PW91 run on ordered GaSe₀.₅S₀.₅, isolated sheet (remark: doubtful) finished: electron affinity χ = 3.7 eV
GGA-PBE run on B2 CoAl in Pm-3m, (110) surface, 10.1 Å film finished: DOS within ~0.2 eV of EF = 0.590 states/eV per atom
GGA-PBE run on Pt₇Li in Fm-3m finished: unit cell dimension a = 7.848 angstrom; vs lab value: a = 7.725 Å (diffraction)
PBE+D3 run on Cd3ZnS2Se2 in R3m, (11-20) surface, 8.2 Å film (remark: doubtful: it includes the strain energy of another functional's geometry) finished: surface formation energy = 0.5 J/m²
GGA-PBEsol run on In4AsP3 in P-43m finished: cell volume per atom = 26 Å³/atom
GGA-PBE run on KNaGe7 in P3m1, (11-20) surface, 9.4 Å film finished: surface formation energy = 0.3 J/m²
PET-OMat-S (machine-learned potential) run on InGa5Al2P6Sb2 in Fmm2 finished: ΔHf = -0.3 eV per atom
GGA-PBE run on InGaN2 in Pmc21 finished: cell volume per atom = 14 Å³/atom
PET-MAD-S 1.6 (machine-learned potential) run on Ba₂Ge in Pnma finished: ΔHf = -0.7 eV per atom
GGA-PBE run on GeSb2SeTe3 in R3m, sheet, 2 layers finished: ionisation energy = 4.7 eV
PBE+D3(BJ) run on Al2NP in R-3m, C substituting for N, 1 in 7 (remark: doubtful) finished: DOS within ~0.4 eV of EF = 0.168 states/eV per atom
DFT-LDA run on Zn2SeTe in P3m1, (11-20) surface, 8.3 Å film finished: electron affinity χ = 3.6 eV
GGA-PBE run on rock-salt TiC in Fm-3m finished: cell volume per atom = 10 Å³/atom; vs lab value: volume 10.13 Å³/atom (diffraction)
HSE run on BiSbTe₃ in C2/m, isolated sheet, 2 monolayers finished: ionisation energy = 5.0 eV
GGA-PBEsol run on chalcopyrite SnMgAs₂, neutral V_{As} center, supercell size: 32 atoms (remark: doubtful: the moment doesn't fit the electron count, so bands are partly filled on this k-mesh) finished: calculated largest eigenvalue gap in the neighborhood of the Fermi level = 0.300 eV, calculated HOMO-LUMO gap = 0.000 eV
GGA-PBEsol run on In₃NAs₂ in P3m1, O_{N} center, 1 out of 4 finished: substitution energy = -3.0 eV
GGA-PBE run on Sn6Ge3PbSi2 in C2, (100) surface, 6.6 Å film finished: surface formation energy = 0.6 J/m²
r²SCAN run on B₄As₂BiSb in P-42m (remark: doubtful: it includes the strain energy of another functional's geometry) finished: E_mix (ref. B₂AsSb and B₂AsBi, both P-4m2) = 3.352 meV/atom
GGA-PBEsol run on MgInAlO4 in R3m, (11-20) surface, 6.6 Å film finished: mean nearest-neighbour distance = 1.907 angstrom, separation of the film's two opposite outermost atomic planes = 5.256 angstrom, min. internuclear distance = 1.778 angstrom
WC run on IrCuAl2 in P4/mmm, (110) surface, 8.4 Å film (remark: doubtful: it includes the strain energy of another functional's geometry) finished: surface formation energy = 1.6 J/m²
r²SCAN run on TaHfSi₂ in P4/mmm, neutral V_{Si} center (next to 4 Hf and 2 Ta), supercell size: 32 atoms finished: average nearest-neighbor outward relaxation at the defect site = 0.048 angstrom, largest displacement magnitude among host-lattice atoms = 0.145 angstrom
PET-OMat-S (machine-learned potential) run on TiRuO4 in Cmmm, (100) surface, 6.4 Å film finished: surface formation energy = 0.8 J/m²
GGA-PBEsol run on WNbTe₄ in P-6m2, neutral V_{Te} center (next to 3 Nb), pure-element reservoirs, 24-atom supercell (remark: doubtful: it includes the strain energy of another functional's geometry) finished: E_f = 2.0 eV
GGA-PBE run on layered hexagonal AlN, (10-10)-oriented surface, 8.6 Å thick film finished: surface formation energy = 1.9 J/m²